Computed values

| crystal | space group | system | method | remark | result | experimental value |
|---|---|---|---|---|---|---|
| In$_{2}$PAs | R3m | - | DFT (PBE) | - | G$_{H}$ 27.86 GPa; VRH Young's modulus 71.20 GPa; energy relative to the P3m1 phase -8.06 meV/atom; ν (Hill average) 0.278; Vickers hardness H$_{V}$ from an empirical formula 4.206 GPa; polycrystalline longitudinal sound velocity 4.268 km s⁻¹ | - |
| TaVP$_{2}$ | C2 | - | r2SCAN meta-GGA | - | a-axis lattice constant 4.606 Å; lattice constant b 11.07 Å; unit-cell edge length c 7.235 Å; crystal density 8.354 g cm⁻³; mean nearest-neighbor separation 2.425 Å; lattice parameter β (conventional cell) 108.1 ° | - |
| PdSeS | P2$_{1}$/c | -2.4% biaxial strain in the (010) plane | B3LYP | - | calculated band gap 1.78 eV | unstrained PdSeS (PdS2 type): band gap 0.65 eV |
| La$_{3}$Fe$_{5}$GeO$_{14}$ | P3 | - | PBE+U | - | enthalpy of formation -2.50 eV/atom | - |
| LiTaO$_{3}$ | P4/mbm | - | GW (G0W0 from PBE) | - | calculated band gap 3.61 eV | LiTaO3 (R3c): band gap 4.7 eV |
| GaSbTe$_{3}$ | - | sheet | DFT (PBE) | - | ionization potential (IP) 4.81 eV | - |
| In$_{2}$AlAs$_{2}$Sb | Imm2 | - | PBE+D3 | - | cell volume per atom 28.9 Å³/atom | - |
| MoSO$_{6}$ | Pmn2$_{1}$ | - | DFT-LDA | - | cell volume per atom 12.7 Å³/atom | MoSO6 (C2/c): volume 14.02 Å³/atom (diffraction) |
| GdPt3Si | P4/nmm | - | PBE+U | - | enthalpy of formation -0.81 eV/atom | - |
| CuGaC$_{2}$O$_{6}$ | R$\bar{3}$ | - | DFT (PBEsol) | - | crystal density 4.500 g cm⁻³; mean nearest-neighbor separation 1.454 Å; a-axis lattice constant 4.623 Å; unit-cell edge length c 15.15 Å; average of the 6 shortest interatomic distances from the Ga site 1.990 Å | - |
| Zr$_{3}$GeO$_{8}$ | Immm | +1% uniaxial strain along [010] | PET-MAD-S 1.6 (machine-learned potential) | - | cell volume per atom 12.0 Å³/atom | unstrained Zr3GeO8 (I-42m): volume 10.91 Å³/atom (diffraction) |
| InSc$_{2}$AlSe$_{6}$ | R3 | - | MACE-MPA-0 (machine-learned potential) | - | elastic stiffness c44 21.94 GPa; ν (Hill average) 0.332; polycrystalline longitudinal sound velocity 4.323 km s⁻¹; polycrystalline shear wave velocity 2.169 km s⁻¹; elastic Debye temperature θ$_{D}$ 251.0 K | - |
| Cs3LaBr6 | Fm-3m | - | PET-OMAD-S (machine-learned potential) | without LO-TO splitting | highest-frequency Γ mode without LO–TO splitting 160 cm-1 | - |
| HfSnSi$_{2}$O$_{8}$ | Pmmm | - | DFT (PBEsol) | - | softest optical mode frequency at q = 0 (negative if unstable) -210.1 cm-1; average ε$_{∞}$ 4.254; direction-averaged n(0) 2.062 | - |
| WSeTe | - | sheet, -2% biaxial strain in its plane | r2SCAN+D3(BJ) | doubtful | ionization potential (IP) 5.44 eV | - |
| TaNbCo4 | P-6m2 | +2.4% biaxial strain in the (0001) plane, other dimensions held | DFT (PBEsol) | doubtful | largest atomic spin magnetic moment 1.154 μ_B | - |
| Ba$_{2}$TiSnO$_{6}$ | P4/mmm | - | optB88-vdW | - | calculated band gap 1.74 eV | - |
| Co$_{2}$MoVP$_{4}$ | P$\bar{6}$m2 | - | MACE-MPA-0 (machine-learned potential) | without LO-TO splitting | highest-frequency Γ mode without LO–TO splitting 354 cm-1 | - |
| inverse Heusler Fe$_{2}$NiSi | - | at 20 GPa | DFT (PBEsol) | - | DOS within ~0.2 eV of E$_{F}$ 1.034 states/eV per atom; mean carrier speed at the Fermi energy 2.656 10⁵ m/s; electron spin polarization in an energy window around E$_{F}$ -49.46 %; largest atomic spin magnetic moment 2.307 μ_B | - |
| PdNiSi2 | P21/m | - | DFT (PBEsol) | - | a-axis lattice constant 7.897 Å; lattice constant b 3.401 Å; unit-cell edge length c 7.931 Å; crystal density 6.927 g cm⁻³; mean nearest-neighbor separation 2.331 Å; lattice parameter β (conventional cell) 95.11 ° | - |
| Mg$_{4}$Al$_{6}$O$_{12}$S | I$\bar{4}$3m | - | SevenNet-l3i5+D3(BJ) (machine-learned potential) | - | G$_{H}$ 39.94 GPa; VRH Young's modulus 105.5 GPa; elastic stiffness c11 136.0 GPa; elastic stiffness c12 78.70 GPa; elastic stiffness c44 49.89 GPa; ν (Hill average) 0.320 | - |
| Gd9Co7In14 | Fm-3m | - | PBE+U | - | cell volume per atom 22.6 Å³/atom | - |
| CuSbS$_{2}$O$_{8}$ | Pm | -1.6% biaxial strain in the (001) plane | PET-MAD-S 1.6 (machine-learned potential) | - | cell volume per atom 12.6 Å³/atom | - |
| YTiAl$_{2}$O$_{6}$ | I$\bar{4}$2m | - | DFT (PBE) | - | crystal density 4.854 g cm⁻³; mean nearest-neighbor separation 1.949 Å; a-axis lattice constant 5.160 Å; unit-cell edge length c 7.369 Å | - |